Simulation summary

Within HSE06+D3, CaMgVI6 (P312) (-1% biaxial strain in the (0001) plane) is found to have a largest spin moment on one atom of 2.673 μB, an energy relative to the unstrained cell of 1.295 meV/atom and a mean in-plane stress, positive in tension of -0.533 GPa.
Within DFT (PBEsol), Cl3FRb2V (Immm, orthorhombic) (+2.4% uniaxial strain parallel to [001]) (remark: not the ground state) is found to have a largest spin moment on one atom of 2.314 μB, an energy relative to the unstrained cell of 1.773 meV/atom and a uniaxial stress, positive in tension of 0.895 GPa.
Ni2Cl5F3 (Cm) (on the lattice of Pd2Cl5F3) was studied in DFT (r2SCAN), where its largest spin moment on one atom equals 1.531 μB.
Within rVV10, orthorhombic CuGeO3 (Pmma) (-1.5% uniaxial strain along [010], other dimensions held) (remark: not the ground state) is found to have a largest spin moment on one atom of 0.646 μB, an energy relative to the unstrained cell of 2.614 meV/atom and a uniaxial stress, positive in tension of -4.561 GPa.
rock-salt MnSe was studied in hybrid DFT (HSE06) (remark: not the ground state), where its largest spin moment on one atom equals 4.702 μB.
Within DFT (r2SCAN), BaBi2Mn2 (I4/mmm, tetragonal) (at 1.5 GPa) is found to have a largest spin moment on one atom of 4.337 μB. In experiments on BaBi2Mn2 (I4/mmm), the ordered moment is 3.83 μB (for Mn, at 4 K, by neutron diffraction, on a single crystal).
Ni2O4Si spinel (-0.8% (110) biaxial strain) was studied in hybrid DFT (HSE06), where its largest spin moment on one atom equals 1.740 μB, its energy relative to the unstrained cell equals 1.488 meV/atom and its mean in-plane stress, positive in tension equals -3.223 GPa. As measured, unstrained Ni2O4Si (Pnma) has an ordered moment of 2.03 μB (for Ni, 2 K, neutron powder diffraction).
Bi2Mn2Sr (P-3m1, trigonal) (fixed CaMn2Bi2 cell) was studied in HISS, where its largest spin moment on one atom equals 4.765 μB.
Within TPSSh, CrNaS4Ti (Cm, monoclinic) (at 2.5 GPa) is found to have a largest spin moment on one atom of 2.897 μB.
BaFeO6Ru (P312, trigonal) was studied in LAK, where its largest spin moment on one atom equals 2.787 μB and its energy of mixing from BaRu2O6 and BaFe2O6 in the P-31m structure equals -28.93 meV/atom.
Within sX-LDA, Cl3Pu (P63/m, hexagonal) (+1.5% (0001) biaxial strain) is found to have a largest spin moment on one atom of 5.000 μB.
HfAuCoZn (F-43m) was studied in DFT (PBEsol) (remark: not the ground state), where its largest spin moment on one atom equals 0.860 μB.